{"compound": "zinc blende HgSe", "lab value": "Debye temperature = 151 K (from elastic constants, 10 MHz pulse-echo elastic constants)", "method": "r2SCAN+D3", "longitudinal sound speed [km s⁻¹]": 2.96, "transverse acoustic velocity [km s⁻¹]": 1.28, "Debye characteristic temperature [K]": 138}
{"compound": "cubic Laves phase YIr2", "lab value": "volume = 17.58 Å³/atom (diffraction)", "method": "RPBE", "V/N [A^3/atom]": 18.4}
{"compound": "CsCdInTe3", "space_group": "C2/c, No. 15", "method": "vdW-DF-cx", "lattice parameter along the a axis [Å]": 12.535, "unit-cell parameter b [Å]": 12.531, "c lattice constant [Å]": 24.539, "β [°]": 97.36}
{"compound": "Ag2Nb(S2)(P2S6)", "space_group": "Pnma", "lab value": "volume = 20.92 Å³/atom (diffraction)", "method": "optB86b-vdW", "V/N [A^3/atom]": 21.0}
{"compound": "Heusler Ni2TiIn", "lab value": "a = 6.098 Å (X-ray diffraction)", "method": "BLYP", "lattice parameter along the a axis [Å]": 6.218}
{"compound": "IrSn2", "space_group": "Fm-3m", "lab value": "volume = 21.22 Å³/atom (diffraction)", "method": "rVV10", "V/N [A^3/atom]": 22.9}
{"compound": "A15 Nb3Sn", "space_group": "Pm-3n", "method": "BLYP", "magnetic moment per atom [Bohr magnetons per atom]": 0.00}
{"compound": "HoCoO3", "space_group": "Pnma", "lab value": "volume = 10.27 Å³/atom (diffraction)", "method": "HSEsol", "V/N [A^3/atom]": 9.8}
{"compound": "Li2In2SiS6", "space_group": "Cc, No. 9", "method": "DFT-r2SCAN", "ΔEf [eV per atom]": -1.04}
{"compound": "pyrite-type NiS2", "method": "r2SCANh", "G_iso [GPa]": 70.5, "E_iso [GPa]": 169, "effective isotropic Poisson ratio": 0.195, "C11 [GPa]": 187, "C12 [GPa]": 44.8, "C13 [GPa]": 44.8}
{"compound": "EuBiW2O9", "space_group": "Pnma, No. 62", "lab value": "volume = 13.99 Å³/atom (293 K, diffraction)", "method": "DFT (LDA)", "V/N [A^3/atom]": 13.5}
{"compound": "braunite (Mn7SiO12)", "method": "PBE+D3", "remark": "D3 may have made this false; in its own antiferromagnetic order", "magnetic moment per atom [Bohr magnetons per atom]": 0.00}
{"compound": "stibnite Sb2S3", "space_group": "Pnma, No. 62", "system": "geometry optimized at the r²SCAN+rVV10 level", "lab value": "smallest direct gap = 1.72 eV (single crystal, optical absorption)", "method": "B3LYP", "computed direct band gap [eV]": 2.42}
{"compound": "MnB4", "space_group": "P2_1/c, No. 14", "lab value": "bulk modulus = 254 GPa (monoclinic, Peierls-distorted, synchrotron powder X-ray diffraction in diamond anvil cell)", "method": "optB86b-vdW", "compression modulus [GPa]": 274}
{"compound": "B33 ZrPd", "lab value": "ZrPd (Cm): formation enthalpy = -122.6 kJ/mol (high-temperature mixing calorimetry at 1400 K)", "method": "HSE06+D3", "ΔEf [eV per atom]": -0.75}
{"compound": "Pd2Ga", "space_group": "Pnma, No. 62", "lab value": "a = 5.483, b = 4.056, c = 7.786 Å (295 K, diffraction, on the paper's own axes)", "method": "RPBE", "lattice parameter along the a axis [Å]": 5.642, "unit-cell parameter b [Å]": 4.131, "c lattice constant [Å]": 7.955}
{"compound": "α-LiBO2", "lab value": "formation enthalpy = -1019.2 kJ/mol, or -2.6409 eV/atom (298.15 K)", "method": "r2SCAN0", "ΔEf [eV per atom]": -2.59}
{"compound": "D022 VNi3", "space_group": "I4/mmm", "method": "BEEF-vdW", "magnetic moment per atom [Bohr magnetons per atom]": 0.00}
{"compound": "mullite-type Bi2Fe4O9", "method": "DFT-r2SCAN", "remark": "in its own antiferromagnetic order", "magnetic moment per atom [Bohr magnetons per atom]": 0.00}
{"compound": "BaV6O11", "space_group": "P63/mmc", "method": "HSEsol", "magnetic moment per atom [Bohr magnetons per atom]": 0.56}
{"compound": "KB6", "space_group": "Pm-3m, No. 221", "lab value": "a = 4.232 Å", "method": "DFT-HSE06", "lattice parameter along the a axis [Å]": 4.205}
{"compound": "CdMoTeO6", "space_group": "P-421m", "method": "revTPSS", "ΔEf [eV per atom]": -1.47}
{"compound": "rock salt KCl", "lab value": "highest zone-centre phonon = 145.4 cm⁻¹", "method": "PET-OMAD, harmonic, on a structure that the potential relaxed and DFT didn't", "remark": "without LO-TO splitting", "ω_max(Γ) [1/cm]": 136}
{"compound": "defect chalcopyrite HgGa2Se4", "method": "DFT-r2SCAN", "ΔEf [eV per atom]": -0.61}
{"compound": "BaIn2O4", "space_group": "P2_1/c, No. 14", "lab value": "volume = 14.68 Å³/atom (diffraction)", "method": "vdW-DF-cx", "V/N [A^3/atom]": 14.8}
{"compound": "cubic Cs2AgBiCl6", "system": "geometry optimized at the r²SCAN+rVV10 level", "method": "HISS", "computed direct band gap [eV]": 4.30}
{"compound": "Ba2YCu4O8", "space_group": "Cmmm", "method": "r2SCAN+D4", "remark": "in its own antiferromagnetic order", "magnetic moment per atom [Bohr magnetons per atom]": 0.00}
{"compound": "LuNi2B2C", "space_group": "I4/mmm", "method": "B3LYP", "V/N [A^3/atom]": 10.7}
{"compound": "AgTaO3", "space_group": "R3c, No. 161", "method": "DFT-r2SCAN", "ΔEf [eV per atom]": -2.22}
{"compound": "Ca2CuO3", "space_group": "Immm, No. 71", "method": "HSE06+D3", "computed direct band gap [eV]": 3.72}
{"compound": "Ca4GdO(BO3)3", "space_group": "Cm, No. 8", "lab value": "static permittivity = 9.4 (along a, capacitance at 100 kHz)", "method": "DFT-HSE06", "total (electronic + ionic) dielectric constant": 10.6}
{"compound": "NaBaP3O9", "space_group": "P212121", "lab value": "volume = 14.02 Å³/atom (diffraction)", "method": "r2SCAN+rVV10", "V/N [A^3/atom]": 13.7}